DFT results

compound & space group & case & theory & remark & result & experiment \\
\hline
NiCo3Fe4 & No. 65 & +1.5% axial strain in the [010] direction & r2SCAN & - & magnetic moment per atom 2.3 μB per atom & - \\
sudburyite (palladium antimonide) & - & +3% (10-10) biaxial strain & MACE-MPA-0 (machine-learned potential) & - & lowest optical phonon frequency at Γ (imaginary shown as negative) 65.23 cm⁻¹ & - \\
InV2Nb & No. 40 & +1.5% biaxial strain in (001), no Poisson relaxation & PBEsol & - & N(E) within ~0.2 eV of E_F 1.377 states/eV per atom & - \\
V6PtPd & P4/mmm & - & WC & - & N(E) within ~0.2 eV of E_F 1.279 states/eV per atom & - \\
VTa3O10 & No. 6 & +0.75% (100) biaxial strain & PBEsol & - & cell volume per atom 13 Å³/atom & - \\
erbium monosulfide (ErS) & No. 216 & -2.25% (001) biaxial strain & PBE & - & density 5.567 g/cc; nearest-neighbor distance averaged over all atoms 2.685 angstrom; shortest Er–X distance (X in the first shell) 2.685 angstrom; maximum distance from Er to its first-shell neighbors 2.685 angstrom; strain perpendicular to the (001) plane 3.311 % & unstrained ErS (Fm-3m): density 8.38 g/cm³ \\
mercury(I) sulfate (Hg2SO4) & No. 13 & -1% (001) biaxial strain & r2SCAN+rVV10 & - & reciprocal of the direction-averaged inverse hole effective mass 0.509 m₀ & - \\
PtCrTe4 & No. 10 & under 2 GPa & rev-vdW-DF2 & - & maximum distance from Cr to its first-shell neighbors 2.692 angstrom; change in cell volume -3.558 % & - \\
CdI2-type hafnium disulphide & - & +1.6% biaxial strain in (0001), no Poisson relaxation & PBE+D3(BJ) & - & strain energy 5.511 meV atom⁻¹; avg. in-plane stress (+ = tension) 2.609 GPa & - \\
TlGaSe2 & I4/mcm & - & PBE & - & cell volume per atom 28 Å³/atom & volume 26.01 Å³/atom (diffraction) \\
WTeO6 & No. 123 & - & MACE-MPA-0 (machine-learned potential) & - & lowest optical phonon frequency at Γ (imaginary shown as negative) 34.32 cm⁻¹ & - \\
SnZnFe4W2 & No. 166 & in the ferromagnetic phase & PBE & - & calculated electronic band gap 0.0 eV & - \\
PbSiGe2 & P-4m2 & - & PET-OMat-S (machine-learned potential) & - & E_f 0.2 eV/atom & - \\
Al3P2As & No. 156 & - & PET-MAD-S 1.6 (machine-learned potential) & - & E_f -0.7 eV/atom & - \\
ScAl3B2N6 & P1 & - & PET-MAD-S 1.6+D3(BJ) (machine-learned potential) & - & lowest optical phonon frequency at Γ (imaginary shown as negative) 241.5 cm⁻¹ & - \\
Ag4CuInSn2 & Pm & -3% biaxial strain in the (010) plane & PBE & doubtful & strain energy 8.351 meV atom⁻¹ & - \\